Calculated properties

Crystal & Symmetry & Functional & c12 [GPa] & c44 [GPa] & max. atomic spin moment m_s [μB] & ν_H & Longitudinal wave velocity of the polycrystalline aggregate [km s⁻¹] & v_t (polycrystal) [km s⁻¹] & experiment \\
\hline
face-centered cubic nickel & - & DFT-PBEsol & 183.1 & 145.8 & 0.644 & 0.300 & 6.228 & 3.331 & C12 150 GPa (10 MHz pulse-echo), C44 118.5 GPa (298 K), ordered moment 0.6 μB (fcc, for Ni, 0 K, neutron diffraction), Poisson's ratio 0.306 (293 K), longitudinal speed of sound 5814 m/s (polycrystal, hard), transverse speed of sound 3 km/s (approximate) \\
bcc Fe & Im-3m & DFT-r2SCAN & 158.4 & 99.66 & 2.714 & 0.338 & 5.859 & 2.901 & C12 140 GPa (α, 298 K), C44 116 GPa (α (ferrite), single crystal), ordered moment 2.2 μB (for Fe, neutron scattering), Poisson's ratio 0.28 (α, 293 K), longitudinal speed of sound 5.85 km/s (293 K, isotropic solid), transverse speed of sound 3230 m/s (from measured elastic properties) \\